Computed values

1. InGaSbAs in Pm: r²SCAN density 5.507 g/cm^3, average nearest-neighbor distance 2.580 Å, lattice constant a 7.517 Å, b-axis lattice constant 4.321 Å, unit cell dimension c 7.523 Å, interaxial angle β in the conventional cell 109.8 °
2. Ag2ZnSiS2Se2 in C2: GGA-PBEsol polycrystalline shear wave velocity 1.986 km/s, θD from elastic constants 238.7 K
3. Sc3ZnAl3Ge2 in P-62m: r²SCAN average volume per atom 17.6 Å^3/atom
4. CdHg2Mg2Te5 in R3m: r²SCAN calculated band-gap energy 0.49 eV
5. NbRh3 in Pm-3m, +1.5% biaxial strain in the (110) plane: r²SCAN lowest zone-center optical phonon frequency (negative if imaginary) 125.6 cm⁻¹
6. TaHfMo2P4 in Amm2: optB88-vdW average volume per atom 15.9 Å^3/atom
7. zinc-blende SiGe in F-43m, at 6 GPa: PET-OMAD-S (machine-learned potential) incompressibility 103 GPa
8. TiB in Cmcm: GGA-PBEsol average volume per atom 10.4 Å^3/atom; vs measured: TiB (Pnma): volume 10.67 Å³/atom (diffraction)
9. CdYAl in P63/mmc: MACE-MPA-0 (machine-learned potential) VRH shear modulus G 44.45 GPa, Young's modulus E in the Hill approximation 105.5 GPa, C11 136.0 GPa, C12 28.50 GPa, C13 29.61 GPa, C33 75.07 GPa
10. Ga3AlN3Sb in R3m: r²SCAN (remark: without LO-TO splitting) highest Γ-point phonon frequency 713 cm⁻¹
11. MgZn4HgO6 in C2: sX-LDA (remark: doubtful: it includes the strain energy of another functional's geometry) excess enthalpy over a mechanical mixture of C2/m Mg5HgO6 and C2/m Zn5HgO6 0.170 meV per atom
12. Ti2Cu in Fmmm: optPBE-vdW average volume per atom 15.5 Å^3/atom
13. karelianite (vanadium sesquioxide), (11-20) biaxial strain, ε = -1%: HSE (remark: doubtful: it relaxed to a cell whose proportions differ from the given one's by over 8%) calculated band-gap energy 1.11 eV; vs measured: unstrained V2O3 (phase not stated): band gap 0.6 eV (approximate, insulating phase below about 150 K)
14. W5Cu in Cmmm, on the lattice of W5Ag: TPSS DOS within ~0.2 eV of EF 0.833 states/eV per atom
15. LiAgAt2 in P3m1: GGA-PBEsol average volume per atom 35.8 Å^3/atom
16. Zr4IrGa in I422: r2SCAN+SOC DOS within ~0.2 eV of EF 0.872 states/eV per atom
17. Ga6P2AsSb3 in P3m1: r2SCAN0 calculated band-gap energy 0.85 eV
18. PtSiS3 in C2/m: rVV10 average volume per atom 21.4 Å^3/atom
19. BiAuF6 in Fm-3m: HSE (remark: doubtful: a missing or small moment may come from starting with too little spin, or none) DOS within ~0.2 eV of EF 0.389 states/eV per atom
20. Ba2NCl in R-3m: GGA-PBEsol calculated lowest direct band-gap energy E_dir 0.899 eV
21. ScPtPdIn in F-43m, (111) biaxial strain, ε = -3.6%: HSE calculated band-gap energy 0.00 eV
22. Rb2InBiI6 in R-3, (11-20) biaxial strain, ε = -3.6%: GGA-PBEsol elastic strain energy 6.293 meV per atom, direction-averaged in-plane stress σip (positive for tension) -0.633 GPa
23. LaLuY2O6 in Pm, +1% [100] uniaxial strain, lateral dimensions fixed: GGA-PBEsol calculated lowest direct band-gap energy E_dir 4.023 eV
24. RbTlIn2Se2 in P-1: GGA-PBEsol Tl–neighbour distance averaged over the 14 closest atoms 3.718 Å